formula & space group & case & theory & remark & result & experimental value \\
\hline
RbCaAs & P4/nmm & - & r2SCAN meta-GGA & - & net moment 0.0 μB/atom & - \\
double perovskite Ca3WO6 & - & - & r2SCAN meta-GGA & - & calculated band gap 3.6 eV & band gap = 3.6 eV (powder, diffuse reflectance) \\
BP, doped with 10^16.5 cm⁻³ Be, grown at 1100 °C with anion share 1 and 10^−2 bar of hydrogen, annealed at 1100 °C & - & - & VASP (PBEsol) & - & log10 of the holes per cm³ 16.45; acceptor level 0.0710 eV; log10 of the compensating charge per cm³ 15.29; supersaturation -0.652 eV & - \\
Ba5LaBi3 & Fmmm & - & DFT (PBE) & - & density 6.10 g/cm³; cohesive energy 3.14 eV/atom; states at Fermi level 0.82 per eV per atom & - \\
Ce3InN & Pm-3m & non-spin-polarized & DFT (PBE) & - & energy of formation -0.8 eV/atom & - \\
K3Bi7Se12 & P-3 & Pb-on-Bi substitution (Pb_Bi) & the study of a defect (r2SCAN+rVV10, against HSE06's band edges) & - & defect's formation energy in mid-gap, under the growth that favours it 0.31 eV & - \\
schiavinatoite (NbBO4) & - & - & HSE06 hybrid DFT & - & calculated band gap 4.3 eV & - \\
CaMg2As2 & P-3m1 & - & r2SCAN+rVV10 & - & net moment 0.0 μB/atom & - \\
ZrBrCl & P-3m1 & - & HSE06+D3 & - & volume 22 Å³/atom & - \\
Ba3AlGeF5 & R-3m & - & r2SCAN meta-GGA & - & calculated band gap 0.1 eV & - \\
BaCaSiSeS3 & Pnma & - & r2SCAN+U ΔSCF, scaled to measurement & - & energy of Eu²⁺'s lowest 4f-5d absorption 2.79 eV; energy of Eu²⁺'s 5d-4f emission 2.40 eV & - \\
CdAlI4 & P-1 & - & HSE06+D3 & - & volume 37 Å³/atom & - \\
rhenium coated in turn with Ni1, Co2, Pt1 and Pd1 (strain −1%) & - & - & spin-polarised PBEsol & - & work function 5.39 eV; cap's work of separation 4.80 J/m² & - \\
YbNi4As2 & P42/mnm & - & r2SCAN meta-GGA & - & net moment 0.0 μB/atom & - \\
TiN gate on the HfO2/SiO2 dielectric bilayer (2.1 nm/0.7 nm) with 3 O-plane and 4 contact-plane sites unoccupied and a cap plane containing 2 aluminum and 1 zirconium atoms & - & - & our DFT code (PBE) & - & threshold voltage 0.525 V; log10 of the gate leakage -6.53 A/cm²; channel charge 2.32 10¹²/cm²; effective work function 4.73 eV; work of separation 7.10 J/m² & - \\
HoCuPb & P6_3mc & - & r2SCAN meta-GGA & 4f levels left out & calculated band gap 0.0 eV & - \\